crystal & symmetry & system & functional & volume [A^3/atom] & expt. \\
\hline
MgCdAlGa3O8 & R3m & - & GGA-PBEsol & 10.8 & - \\
Ti4CN3 & R-3m & - & CHGNet 0.3.0 (machine-learned potential) & 9.7 & - \\
Ag6GaSb & Pmm2 & -2.25% uniaxial strain along [100] & GGA-PBEsol & 17.5 & - \\
ordered Hf$_{0.25}$Zr$_{0.75}$S$_{2}$ & C2/m & - & GGA-PBE & 20.4 & - \\
Co$_{2}$Cu$_{2}$InGa & P$\bar{6}$m2 & - & GGA-PBE & 13.6 & - \\
tellurium trioxide & R$\bar{3}$c & at 15 GPa & WC & 10.3 & TeO3 (R-3c) at ambient pressure: volume = 11.27 Å³/atom (diffraction) \\
zirconium mononitride & P6$_{3}$/mmc & -1.5% biaxial strain in the (0001) plane & PET-OMat-S (machine-learned potential) & 11.9 & unstrained ZrN (Fm-3m): volume = 11.99 Å³/atom (diffraction) \\
Ga2TeSe & P3m1 & +0.8% biaxial strain in the (0001) plane & DFT-LDA & 26.2 & - \\
SmNiFeSn$_{2}$ & I$\bar{4}$m2 & - & GGA-PBEsol & 20.3 & - \\
Ti$_{2}$W$_{2}$AlC$_{3}$ & P3m1 & +0.5% biaxial strain in the (0001) plane & r²SCAN & 12.0 & - \\
Ti4MoCN4 & R3m, #160 & - & PET-OMat-S (machine-learned potential) & 9.8 & - \\
antifluorite lithium selenide & - & - & SevenNet-l3i5 (machine-learned potential) & 18.6 & volume = 18.05 Å³/atom (diffraction) \\